Simulation summary

C8H16N2O8S2 [P-1], at 6 GPa by HSE06+D3 -> V/N 7.6 A^3/atom [lab value: C8H16N2O8S2 (P-1) at ambient pressure: volume = 9.32 Å³/atom (295 K, diffraction)]
Na₂Li₄UO₆ (sodium lithium uranium oxide) [P3̄m1, no. 164] by PBEsol+U+D3(BJ) -> harmonic mean of the directional hole effective masses 3.152 mₑ
Ca₂Co₂SiN [Immm, no. 71] by GGA-PBEsol -> V/N 16.2 A^3/atom
C6H6N2OSe2 [P21] by rVV10 (remark: without LO-TO splitting) -> highest phonon wavenumber at q = 0 (without LO–TO splitting) 3349 1/cm
La₅CSe₄ [I4, no. 79] by GGA-PBEsol -> V/N 26.1 A^3/atom
V-Sn compound VSn₂ [Fddd, no. 70] by r²SCAN -> Debye temperature (elastic) 323.4 K
Ca₃ZnO (calcium zinc oxide) [Pm3̄m, no. 221] by HSE -> bulk modulus B 48 GPa
FeTaTe₃ (iron tantalum telluride) [P2₁/m, no. 11], ferromagnetic by HSE06+D3(BJ) -> DOS within ~0.2 eV of EF 0.284 states/eV per atom, spin polarisation in the vicinity of the Fermi level -30.05 %, max. atomic spin moment ms 2.903 μ_B
Mn-Fe-Ir compound Mn₄FeIr₃ [I4/mmm, no. 139] by r²SCAN -> V/N 13.5 A^3/atom
Cd₃HgS₄ (cadmium mercury sulfide) [R3m, no. 160], +3% isotropic strain within the (112̄0) plane by GGA-PBEsol -> V/N 25.7 A^3/atom
C₁₈H₁₀S₄ [P1̄, no. 2], at a pressure of 4 GPa by rVV10 (remark: doubtful) -> harmonic mean of the directional hole effective masses 0.690 mₑ
Ca₃FeNb₂O₉ (calcium iron niobium oxide) [P3̄m1, no. 164] by GGA-PBEsol -> lowest ω_opt(Γ) (< 0 if imaginary) -182.3 1/cm